We ran HSE12 on LaRh2NiB (space group P4/mmm) and found that its average volume per atom is 14.6 A^3/atom.
When trigonal B3N2As (space group P3m1) (8 GPa) is calculated with LAK, the average volume per atom is 8.2 A^3/atom.
When Ca2MgSe3 (space group P-3m1) (on the lattice of Ca2MgS3) is calculated with HSE06 hybrid DFT, the calculated energy band gap is 2.76 eV.
When tetragonal PtNi2Si3 (platinum nickel silicide) (space group P4/mmm) is calculated with HSE06 hybrid DFT, the min. optical phonon freq. at Γ (imag. as negative) is 40.32 cm^-1.
When hexagonal VIrCo intermetallic (space group P6_3/mmc) (under biaxial strain of -0.75% in the (0001) plane) is calculated with r2SCAN meta-GGA, the density of states within about 0.2 eV of the Fermi energy is 0.667 states/eV per atom, the strain energy is 2.943 meV/atom and the avg. in-plane stress (+ = tension) is -5.081 GPa.
We ran BEEF-vdW on tetragonal Ta2W3IrAl2 intermetallic (space group P4mm) and found that its average volume per atom is 16.2 A^3/atom.
When monoclinic NaLi3B2F10 (space group C2/m) is calculated with evGW0@r2SCAN, the calculated energy band gap is 12.79 eV.
We ran PET-OMAD-S (machine-learned potential) on Mg4Sn3GeP8 (space group P1) and found that its formation energy from the elements is -0.29 eV/atom.
When monoclinic ZnAsS3 (space group C2/m) (under biaxial strain of +1.5% in the (001) plane) is calculated with HSE06+D3, the calculated smallest valence-to-conduction band gap at the same k-point is 2.878 eV, the strain energy is 3.675 meV/atom and the avg. in-plane stress (+ = tension) is 2.027 GPa.
When trigonal Na6OTe2 (space group P-3m1) is calculated with PET-OMat-S (machine-learned potential), the average volume per atom is 24.0 A^3/atom.
We ran DFT (PBEsol) on CdMg3Se3Te (space group R3m) and found that its formation energy from the elements is -0.95 eV/atom.
We ran DFT (PBEsol) on trigonal PbSiTeO6 (space group P312) (using the PbGeTeO6 cell parameters) and found that its calculated smallest valence-to-conduction band gap at the same k-point is 2.074 eV.
When Cu2Si (space group Cmcm) is calculated with r2SCAN meta-GGA, the density of states within about 0.2 eV of the Fermi energy is 0.191 states/eV per atom, the direction-averaged Drude plasma frequency is 5.528 eV, the (ρλ)_avg over directions is 15.33 10⁻¹⁶ Ω m² and the energy difference ΔE with respect to the P-62m phase is -7.07 meV/atom.
We ran DFT (PBEsol) on MoP2 (space group Cmc21) and found that its density of states within about 0.2 eV of the Fermi energy is 0.167 states/eV per atom, its direction-averaged Drude plasma frequency is 2.050 eV and its (ρλ)_avg over directions is 47.28 10⁻¹⁶ Ω m².
When monoclinic SrHfP2O8 (space group C2/m) is calculated with MACE-MPA-0 (machine-learned potential), the Hill-averaged shear modulus GH is 39.19 GPa, the Young's modulus (Voigt–Reuss–Hill average) is 97.21 GPa, the ν (Hill average) is 0.240, the longitudinal wave speed cL in a polycrystal is 5.127 km s⁻¹, the polycrystalline transverse sound velocity is 2.997 km s⁻¹ and the Debye temperature from elastic constants is 406.1 K.
When cubic BaTiF6 (barium hexafluorotitanate) (space group Fm-3m) is calculated with MVS, the calculated smallest valence-to-conduction band gap at the same k-point is 5.674 eV.
We ran r2SCAN+rVV10 on GeBi4STe6 (space group P-3m1) (remark: without LO-TO splitting) and found that its maximum zone-center phonon frequency (no LO-TO splitting) is 214 cm^-1.
When solid hydrogen peroxide (HO) (under biaxial strain of +0.8% in the (110) plane) is calculated with DFT-LDA, the min. optical phonon freq. at Γ (imag. as negative) is 128.9 cm^-1.
When monoclinic Cu3Sn4 intermetallic (space group C2/m) (strained +3.38% in shear between [100] and [010]) is calculated with HSE12, the density of states within about 0.2 eV of the Fermi energy is 0.296 states/eV per atom, the strain energy is 1.966 meV/atom and the shearing stress is 0.967 GPa.
When tetragonal AuLiCuPSe4 (space group I-4) ([001] axis strained uniaxially by +1%) is calculated with PET-MAD-S 1.6 (machine-learned potential) (remark: without LO-TO splitting), the maximum zone-center phonon frequency (no LO-TO splitting) is 379 cm^-1.
We ran DFT (PBEsol) on Ba2LaTaO6 (space group R-3) (+1.2% biaxial strain in the (10-10) plane) and found that its min. optical phonon freq. at Γ (imag. as negative) is 65.98 cm^-1.
We ran HSE06 hybrid DFT on orthorhombic RuN2 (ruthenium dinitride) (space group Pnnm) ([001] axis strained uniaxially by +3%) and found that its density of states within about 0.2 eV of the Fermi energy is 0.210 states/eV per atom, its strain energy is 7.861 meV/atom and its σ_uniaxial (tensile > 0) is 10.27 GPa.
When Ag2LaCu (space group F-43m) is calculated with r2SCAN meta-GGA, the average volume per atom is 21.3 A^3/atom.
When dhcp Pd (space group P63/mmc) (+0.8% uniaxial strain along [11-20]) is calculated with vdW-DF-cx, the average volume per atom is 14.7 A^3/atom. In the lab, unstrained Pd (Fm-3m) shows a volume of 14.71 Å³/atom (diffraction).